DFT results

tetragonal Ag2CoAl3 [P4/mmm, #123] was studied in r2SCAN+rVV10, where its electronic density of states near the Fermi level (within about 0.2 eV) equals 0.194 states/eV per atom, its spin polarization around the Fermi energy equals -10.62 % and its largest local spin magnetic moment μ_spin equals 0.944 Bohr magnetons. Within LDA, tetragonal Pb2GeSn [P-4m2, #115] is found to have an electronic density of states near the Fermi level (within about 0.2 eV) of 0.194 states/eV per atom and a mean magnitude of the group velocity on the Fermi surface of 7.025 10⁵ m/s. Pb3SnS4 [Amm2] was studied in TPSS, where its calculated bandgap energy equals 0.92 eV. Within r2SCAN+D3(BJ), trigonal TaReS2Se2 [P3m1, #156] is found to have a volume of 19.8 Å³/atom. Within PBEsol, tetragonal BaCd3Te4 [P4/mmm, #123] is found to have a volume of 31.4 Å³/atom. brownmillerite barium indate ((001) plane strained biaxially by +2%) was studied in PBEsol (remark: without LO-TO splitting), where its highest phonon wavenumber at q = 0 (without LO–TO splitting) equals 612 cm-1. trigonal Ga3AlP4 [P3m1, #156] (with the lattice vectors of Ga3AlAs4) was studied in r²SCAN, where its nearest-neighbor distance averaged over all atoms equals 2.451 Å and its avg. NN distance at the P site (4 neighbors) equals 2.455 Å. Li2CrOF5 [Cm] was studied in PBEsol+U, where its largest local spin magnetic moment μ_spin equals 1.198 Bohr magnetons. Within HSE06, hexagonal MgCuP [P-62m, #189] is found to have a formation energy per atom of -0.53 eV per atom. Within HISS+SOC, orthorhombic Ga2BiSbO8 [Immm, #71] is found to have a calculated bandgap energy of 3.21 eV. Within PBEsol, rhombohedral GaAl5N5P [R3, #146] is found to have a total (electronic + ionic) dielectric constant of 10.6. monoclinic Zr2SSe2Te [Pm, #6] (uniaxially strained by +2.4% along [001]) was studied in HSE12, where its calculated bandgap energy equals 0.57 eV. Within r²SCAN, c-boron nitride is found to have a Voigt–Reuss–Hill shear modulus of 402.1 GPa, a Hill-averaged Young's modulus of 898.6 GPa, a C11 of 820.3 GPa, a C12 of 177.1 GPa, a C44 of 466.8 GPa and a Hill-averaged Poisson ratio of 0.117. When it is measured, the shear modulus is 409 GPa (cubic, isotropic average), the Young's modulus is 850 GPa (cubic, ceramic, 298 K), the C11 is 820 GPa (cubic, 298 K), the C12 is 190 GPa, the C44 is 480 GPa and the Poisson's ratio is 0.12 (cubic, polycrystal, 298 K). Within rVV10, tetragonal AgAl [I41/amd, #141] (with the lattice vectors of AgIn) is found to have an electronic density of states near the Fermi level (within about 0.2 eV) of 0.386 states/eV per atom. Within PBEsol+DMFT, NiPtAl2 [I-4m2] is found to have a largest paramagnetic-state d-shell local moment at long times of 0.024 Bohr magnetons, a largest instantaneous d-shell magnetic moment of 0.956 Bohr magnetons and a quasiparticle mass renormalisation of 1.121. hexagonal V2NSb [P63/mmc, #194] (with the lattice vectors of V2NAs) was studied in PBEsol, where its electronic density of states near the Fermi level (within about 0.2 eV) equals 0.960 states/eV per atom.